First-principles data

[PBEsol] Lu2Si2O7 [C2/m], at 16 GPa: mean atomic volume = 11.3 Å³ per atom [experimental value: Lu2Si2O7 (C2/m) at ambient pressure: volume = 12.51 Å³/atom (293 K, diffraction)]
[HSE06] Ca3InO [Pm-3m, cubic], at p = 4 GPa: mean atomic volume = 21.8 Å³ per atom
[PBEsol] Pt3Se6S2 [P1]: mean atomic volume = 19.2 Å³ per atom
[LDA] InSeI [C2/m] (remark: doubtful: it relaxed to a cell whose proportions differ from the given one's by over 8%): mean atomic volume = 32.2 Å³ per atom [experimental value: InSeI (I41/a): volume = 36.45 Å³/atom (diffraction)]